DFT results

Task: estimate the MACE-MPA-0 (machine-learned potential) result for Ag2Sb2MnTe6 (space group C2/m).
Answer: formation energy -0.13 eV per atom

Q: What does HSE06 give for Pd2V (space group Immm) (-2% biaxial strain in the (010) plane)?
A: The volume is 13.8 Å³ per atom.
In experiments on unstrained Pd2V (Immm), the volume is 14.18 Å³/atom (diffraction).

Q: What does HSE06 give for ordered BaGeAs0.5P1.5 (space group C2) (-1.6% uniaxial strain along [001])?
A: The lattice constant a is 10.73 Å, the lattice constant b is 7.256 Å, the lattice constant c is 7.157 Å, the density is 4.630 g/cm³, the mean distance to the nearest neighbour is 2.555 Å and the shortest distance from P to its first shell of neighbours is 2.312 Å.

Q: What does PBEsol+DMFT give for Ni7CoB4 (space group Cmm2)?
A: The largest lasting moment of a d shell in the paramagnet is 0.390 μB, the largest instantaneous moment of a d shell is 1.472 μB and the mass enhancement of the quasiparticles is 1.474.